1. ZrCrMo4N6 (P3m1): PET-OMat-S (machine-learned potential) (remark: without LO-TO splitting) ω_max(Γ) 580 1/cm
2. wurtzite InSb (P63mc, hexagonal): GGA-PBE (remark: without LO-TO splitting) ω_max(Γ) 168 1/cm [measured: InSb (zinc blende, F-43m): highest zone-centre phonon 180 cm⁻¹ (Raman spectroscopy)]
3. GeSi5 (Imm2, orthorhombic), [001] axis strained uniaxially by +3%: GGA-PBE (remark: without LO-TO splitting) ω_max(Γ) 489 1/cm
4. Cd2STe (P3m1): PET-OMat-S (machine-learned potential) (remark: without LO-TO splitting) ω_max(Γ) 240 1/cm
5. quartz-type GeO2: GGA-PBE (remark: without LO-TO splitting) ω_max(Γ) 882 1/cm [measured: highest zone-centre phonon 960 cm⁻¹ (Raman)]
6. WS2 (P63/mmc), +1% biaxial strain in the (0001) plane, other dimensions held: PBE+D3(BJ) (remark: without LO-TO splitting) ω_max(Γ) 433 1/cm [measured: unstrained WS2 (P63/mmc): highest zone-centre phonon 438.3 cm⁻¹ (powder, 300 K, infrared reflectance)]
7. ordered Sn0.5Ge0.5O2 (Cmmm, orthorhombic): GGA-PBEsol (remark: without LO-TO splitting) ω_max(Γ) 773 1/cm
8. InS (C2/m, monoclinic), (001) in-plane biaxial strain of -0.5%: r2SCAN+rVV10 (remark: without LO-TO splitting) ω_max(Γ) 304 1/cm [measured: unstrained InS (Pnnm): highest zone-centre phonon 317.6 cm⁻¹ (single crystal, 300 K, Raman scattering)]
9. Sn2GeSiN4 (Pmc21, orthorhombic): PET-OMAD-S (machine-learned potential) (remark: without LO-TO splitting) ω_max(Γ) 894 1/cm
10. ordered Mg0.5Zn0.5O (R-3m, rhombohedral), [0001] axis strained uniaxially by -2%: GGA-PBEsol (remark: without LO-TO splitting) ω_max(Γ) 541 1/cm
11. Cs2BiPb3 (R-3m, rhombohedral): SevenNet-l3i5 (machine-learned potential) (remark: without LO-TO splitting) ω_max(Γ) 60 1/cm
12. Ta2V2CN3 (P-6m2): PET-OMAD-S (machine-learned potential) (remark: without LO-TO splitting) ω_max(Γ) 620 1/cm
13. GeSi11 (Pmm2): Tersoff (force field) (remark: without LO-TO splitting) ω_max(Γ) 533 1/cm
14. CdHgSeTe (I-4m2): MACE-MPA-0 (machine-learned potential) (remark: without LO-TO splitting) ω_max(Γ) 148 1/cm
15. RbAgI2 (P-3m1, trigonal), at 1 GPa: r²SCAN (remark: without LO-TO splitting) ω_max(Γ) 106 1/cm
16. rock salt ZnO (Fm-3m, cubic), (001) in-plane biaxial strain of -0.8%: GGA-PBEsol (remark: without LO-TO splitting) ω_max(Γ) 264 1/cm [measured: ZnO (P63mc): highest zone-centre phonon 552 cm⁻¹ (the silent B1 mode, at 10 K, by inelastic neutron scattering, on a single crystal)]